Calculated properties

Task: estimate the r²SCAN result for TaW₃SiP (space group C2, No. 5).
Answer: volume 14 Å³/atom

Q: What does HSE06 give for LiLu₃O₅ (space group P1̄, No. 2)?
A: The volume is 13 Å³/atom.

Q: What does GGA-PBE give for FeF₂ (space group Pbca, No. 61)?
A: The volume is 12 Å³/atom.
Measurements on FeF2 (P42/mnm) find a volume of 12.16 Å³/atom (diffraction).

Q: What does r²SCAN give for Ca₂Fe₂RuO₈ (space group C2, No. 5)?
A: The volume is 12 Å³/atom.

Task: estimate the HSEsol result for LiAgGa2S4 (space group I-4).
Answer: volume 20 Å³/atom

Q: What does r2SCAN+U give for CoPO4 (space group I-4)?
A: The volume is 15 Å³/atom.

Task: estimate the r²SCAN result for Nb₂Re (space group P3̄m1, No. 164) (spin-paired calculation).
Answer: volume 17 Å³/atom

Task: estimate the r²SCAN result for PdCuSn (space group F4̄3m, No. 216).
Answer: volume 19 Å³/atom

Task: estimate the r²SCAN result for Pd₂AgSi (space group Cmcm, No. 63).
Answer: volume 15 Å³/atom

Q: What does r²SCAN give for NaCuFe2O4 (space group C2)?
A: The volume is 14 Å³/atom.

Task: estimate the GGA-PBE result for Ba2MgReO6 (space group Fm-3m).
Answer: volume 14 Å³/atom
As measured, Ba2MgReO6 (Fm-3m) has a volume of 13.21 Å³/atom (diffraction).

Q: What does GGA-PBE give for Hg₂SnF₆ (space group C2/m, No. 12)?
A: The volume is 21 Å³/atom.

Task: estimate the r2SCAN+U result for MnF₂ (space group P3̄1m, No. 162).
Answer: volume 13 Å³/atom
When MnF2 (P42/mnm) is measured, the volume is 13.10 Å³/atom (diffraction).

Q: What does r²SCAN give for NaBC₅ (space group Pm, No. 6) (spin-paired calculation)?
A: The volume is 11 Å³/atom.

Q: What does r²SCAN give for ScPt₅Ge (space group P4/mmm, No. 123)?
A: The volume is 16 Å³/atom.

Task: estimate the r2SCAN+rVV10 result for Li3Sc(BO3)2 (space group P21/c).
Answer: volume 9 Å³/atom
Experiment gives it a volume of 9.69 Å³/atom (293 K, diffraction).